DFT results

tetragonal ScSi2NbO8 (I-4m2), -3.6% biaxial strain parallel to (110) by MACE-MPA-0 (machine-learned potential) => strain energy per atom 28.75 meV per atom, average of the two in-plane principal stresses (tension taken as positive) -11.90 GPa
trigonal MgCd2Se3 (P3m1), P3m1 ordered phase, 17% dissimilar pairs by HSE06 (remark: doubtful: it includes the strain energy of another functional's geometry) => relative energy vs. the P3m1 ordering with 33% heteroatomic pairs -0.232 meV per atom
PbGeO3 (R32) by PBE+D3(BJ) => directional harmonic mean hole mass ⟨1/mh*⟩⁻¹ 0.795 m₀
orthorhombic Ti2N2IBr (Pmm2) by r2SCAN (remark: doubtful: the gap is so narrow that the bands may be crossed or inverted) => theoretical smallest direct gap 0.094 eV
4H-Si, +2% biaxial strain parallel to (11-20) by PBEsol => volume per atom 20.7 A^3/atom [experimental value: unstrained Si (Fd-3m): volume 20.02 Å³/atom (298 K, diffraction)]
trigonal SnSi5C6 (P3m1) by LDA => directional harmonic mean hole mass ⟨1/mh*⟩⁻¹ 0.624 m₀
TiPtAl2 (Pmc21) by EAM (force field) => shear modulus (VRH average) 33.51 GPa, E_VRH 92.31 GPa, VRH Poisson's ratio 0.378, longitudinal wave velocity of the polycrystalline aggregate 4.728 km s⁻¹, shear sound speed (polycrystalline) 2.097 km s⁻¹, Debye temperature (elastic) 278.6 K
Zn7S4Se3 (R3m) by PW91 => directional harmonic mean hole mass ⟨1/mh*⟩⁻¹ 0.369 m₀
YGaAl2N4 (P-42m) by PBEsol => K0 165 GPa
cubic CaSO4 (F-43m), uniaxial strain ε = +1% along [001] by PBE => volume per atom 26.4 A^3/atom [experimental value: unstrained CaSO4 (Cmcm): volume 12.71 Å³/atom (diffraction)]
orthorhombic LuGaPAs (Pmm2), +1.6% biaxial strain parallel to (010) by PBEsol (remark: without LO-TO splitting) => highest phonon wavenumber at q = 0 (without LO–TO splitting) 307 cm⁻¹
Zn2CdTe3 (Cmc21) by PBE => frequency of the lowest Γ-point optical mode (negative values denote imaginary frequencies) 32.72 cm⁻¹
Ta2NiS5 (Cmcm), +1% biaxial strain in the (010) plane by PBE+D3(BJ) => distance from S to its farthest first-shell neighbor 2.546 Å, out-of-plane strain normal to (010) -0.681 %
zinc blende GaAs (F-43m), -0.8% biaxial strain parallel to (001) by GLLB-SC => directional harmonic mean hole mass ⟨1/mh*⟩⁻¹ 0.076 m₀ [experimental value: unstrained GaAs (zincblende, F-43m): hole mass 0.45 m_e]
tetragonal Zr2CrB2 (P4/mbm), +1% biaxial strain parallel to (001) by PET-OMat-S (machine-learned potential) (remark: not the ground state) => volume per atom 13.3 A^3/atom
monoclinic Sb4Te3Se3 (Cm), -2.25% biaxial strain parallel to (001) by LDA => volume per atom 27.6 A^3/atom
TiSn2S3Se3, freestanding sheet, -0.5% uniaxial strain along the shortest lattice vector by r2SCAN (remark: doubtful) => ionization energy 6.34 eV
rhombohedral Sn2PbSi2 (R3m) by PW91 => DOS within ~0.2 eV of EF 0.115 states/eV per atom
orthorhombic Na4Au3 (Cmmm), +1% biaxial strain parallel to (001) by MACE-MPA-0 (machine-learned potential) => strain energy per atom 0.604 meV per atom, average of the two in-plane principal stresses (tension taken as positive) 0.443 GPa
orthorhombic Ga2SiO5 (Pnma), -3% biaxial strain parallel to (010) by PBE => theoretical smallest direct gap 3.497 eV
TaW2MoN4 (P-3m1), -1.6% biaxial strain in the (0001) plane by PBE => DOS within ~0.2 eV of EF 0.411 states/eV per atom
tetragonal WTeO6 (P4mm) by HSE06@PBE => theoretical energy gap 1.95 eV
trigonal Pb3Zn3SSe5 (P3m1) by PBE (remark: doubtful: it includes the strain energy of another functional's geometry) => enthalpy of formation -0.51 eV/atom
Ga2Al2NP3 (Cm) by PBEsol+D3 => electron band mass 0.20 m₀